DFT results

Rb<sub>2</sub>HfBrI<sub>5</sub> (I4mm) (keeping the Cs<sub>2</sub>HfBrI<sub>5</sub> lattice) was studied in DFT-r2SCAN, where its mean high-frequency relative permittivity equals 3.518, its static refractive index n(0) averaged over directions equals 1.876 and its double refraction (n<sub>e</sub> − n<sub>o</sub>) equals -0.044.

4H-SiC (P6<sub>3</sub>mc) (under biaxial strain of +3% in the (10-10) plane, other dimensions fixed) was studied in DFT-HSE06, where its theoretical electronic band gap equals 2.84 eV. Experiment gives unstrained SiC (4H, P63mc) a band gap of 3.28 eV.

NiCo<sub>2</sub>In<sub>3</sub> (P4/mmm) was studied in DFT-r2SCAN, where its DOS within ~0.2 eV of E<sub>F</sub> equals 0.487 states/eV per atom, its spin polarization near the Fermi level equals -20.62 % and its maximum local spin moment equals 1.068 Bohr magnetons.

Y<sub>2</sub>SiMoO<sub>8</sub> (I-4) (under biaxial strain of +2.4% in the (001) plane, other dimensions fixed) was studied in DFT-r2SCAN (remark: without LO-TO splitting), where its maximum zone-center phonon frequency (no LO-TO splitting) equals 872 cm⁻¹.

BaCN<sub>2</sub> (R-3m) was studied in PBEsol0, where its theoretical direct band gap equals 5.768 eV.

ZrTa<sub>2</sub>C (Cmmm) (+2% (001) biaxial strain) was studied in HISS (remark: without LO-TO splitting), where its maximum zone-center phonon frequency (no LO-TO splitting) equals 768 cm⁻¹.

Within rMS-RPBEl, Sr<sub>2</sub>AuP (R-3m) is found to have a volume of 33.3 Å³ per atom.

Within PET-MAD-S 1.6+D3(BJ) (machine-learned potential), rhombohedral InSe is found to have an average lattice thermal conductivity at 300 K of 8.894 W/mK, a κ<sub>lat</sub> ⊥ c at 300 K of 12.45 W/mK, a c-axis κ<sub>lat</sub> at 300 K of 1.792 W/mK and a lattice thermal conductivity (κ<sub>xx</sub> + κ<sub>yy</sub> + κ<sub>zz</sub>)/3 at 300 K with one isotope per element of 9.084 W/mK. As measured, InSe (R3m) has a thermal conductivity of 8.5 W/(m K) (in the basal plane, 295 K, beam-offset time-domain thermoreflectance), a thermal conductivity of 8.5 W/(m K) (γ, in the basal plane) and a thermal conductivity of 0.76 W/(m K) (along c, 295 K, time-domain thermoreflectance).

Sr<sub>4</sub>N<sub>2</sub>HBr (R-3m) was studied in DFT-PBEsol, where its volume equals 21.4 Å³ per atom.

rock-salt PbSe (under biaxial strain of +1% in the (110) plane, other dimensions fixed) was studied in r²SCAN+rVV10, where its energy relative to the unstrained structure equals 2.234 meV atom⁻¹ and its half-trace of the in-plane stress tensor (compression negative) equals 1.212 GPa.

LiCa<sub>2</sub>NS (P4/mmm) was studied in DFT-PBEsol, where its enthalpy of formation equals -1.31 eV per atom.

Within SevenNet-0 (machine-learned potential), ZnPd<sub>2</sub>In (P4/mmm) is found to have a G<sub>VRH</sub> of 19.74 GPa, a Hill-averaged Young's modulus of 56.22 GPa, a VRH Poisson's ratio of 0.424, a polycrystalline longitudinal sound velocity of 3.865 km s⁻¹, a v<sub>t</sub> (polycrystal) of 1.405 km s⁻¹ and an elastic Debye temperature θ<sub>D</sub> of 187.3 K.

Within HSE06+BSE, Na2MgC2O6 (R-3) is found to have a binding energy E<sub>b</sub> of the lowest-energy direct exciton of 3.143 eV and an index of refraction n at a wavelength of 589 nm accounting for electron-hole attraction of 1.656. When it is measured, the refractive index is 1.45 (at 589 nm, along c).

NbAu<sub>2</sub> (P6/mmm) (at 12 GPa) was studied in DFT-r2SCAN, where its theoretical electronic band gap equals 0.00 eV.

Within DFT-r2SCAN, La<sub>2</sub>MnCoSi<sub>6</sub> (Amm2) is found to have a DOS within ~0.2 eV of E<sub>F</sub> of 0.406 states/eV per atom.

Within DFT-PBEsol, TaMnCoAl (F-43m) (at 1.5 GPa) is found to have a lowest optical phonon frequency at Γ (imaginary shown as negative) of 207.6 cm⁻¹, an average lattice thermal conductivity at 300 K of 23.28 W/mK and a lattice thermal conductivity (κ<sub>xx</sub> + κ<sub>yy</sub> + κ<sub>zz</sub>)/3 at 300 K with one isotope per element of 23.28 W/mK.

Within PET-OMat-S (machine-learned potential), Ge5Si (Imm2) is found to have a volume of 23.2 Å³ per atom.

Within EAM (force field), Ti5Mo3 (Pmm2) is found to have a volume of 16.7 Å³ per atom.

Within DFT-r2SCAN, Li<sub>3</sub>NbSe<sub>2</sub>Te<sub>2</sub> (Cmm2) is found to have a volume of 33.4 Å³ per atom.

Within DFT-PBEsol, NbW<sub>2</sub>MoC<sub>4</sub> (Cmm2) is found to have a volume of 10.5 Å³ per atom.

Within DFT-PBEsol, Ra<sub>2</sub>SrSeS<sub>2</sub> (C2/c) is found to have a G<sub>VRH</sub> of 24.13 GPa, a Hill-averaged Young's modulus of 60.91 GPa, a max. Γ phonon freq. (computed cell) of 218.0 cm⁻¹, an E<sub>mix</sub> (ref. Ra<sub>2</sub>SrS<sub>3</sub> and Ra<sub>2</sub>SrSe<sub>3</sub>, both Immm) of 5.706 meV atom⁻¹, a VRH Poisson's ratio of 0.262 and a polycrystalline longitudinal sound velocity of 3.630 km s⁻¹.

Ti<sub>3</sub>AuZn<sub>2</sub> (P4mm) was studied in DFT-r2SCAN, where its second-order elastic constant C<sub>33</sub> equals 143.3 GPa, its second-order elastic constant C<sub>44</sub> equals 96.71 GPa and its VRH Poisson's ratio equals 0.342.

B3 ZnO was studied in HISS, where its volume equals 11.7 Å³ per atom. Experimentally, ZnO (P63mc) has a volume of 11.90 Å³/atom (293 K, diffraction).

Ag2Zn3 (P-3m1) was studied in DFT-r2SCAN, where its DOS within ~0.2 eV of E<sub>F</sub> equals 0.337 states/eV per atom.

Within rVV10, ordered GaP<sub>0.5</sub>As<sub>0.25</sub>Sb<sub>0.25</sub> (I-42m) is found to have a theoretical electronic band gap of 0.50 eV.

Within DFT-HSE06, SrZnPdGe<sub>2</sub> (I-4m2) is found to have a volume of 19.9 Å³ per atom.

CuAl<sub>4</sub>Si (R-3m) was studied in DFT-PBEsol, where its DOS within ~0.2 eV of E<sub>F</sub> equals 0.306 states/eV per atom, its orientationally averaged unscreened plasma frequency equals 6.406 eV, its ab-plane unscreened plasma frequency equals 7.113 eV, its bare c-axis plasma frequency ω<sub>p</sub>,c equals 4.683 eV, its ρ<sub>0λ</sub> averaged over transport directions equals 11.62 10⁻¹⁶ Ω m² and its (ρλ)_ab equals 9.806 10⁻¹⁶ Ω m².

Within DFT-PBEsol, Li<sub>2</sub>CaMgBr<sub>4</sub>Cl<sub>2</sub> (P1) (uniaxially strained by +2% along [010]) is found to have a volume of 24.2 Å³ per atom.

Within DFT-r2SCAN, MgFePt<sub>2</sub> (P4/mmm) is found to have an enthalpy of formation of -0.60 eV per atom.

Within DFT-HSE06, CuGaSnTe<sub>4</sub> (I-4) is found to have a volume of 31.7 Å³ per atom.

AuAsS (Pnma) (keeping the CuAsS lattice) was studied in DFT-PBEsol, where its DOS within ~0.4 eV of E<sub>F</sub> equals 0.211 states/eV per atom.

Ba<sub>2</sub>AuCu (Fm-3m) (keeping the Ca<sub>2</sub>AuCu lattice) was studied in vdW-DF-cx, where its lowest optical phonon frequency at Γ (imaginary shown as negative) equals 100.7 cm⁻¹.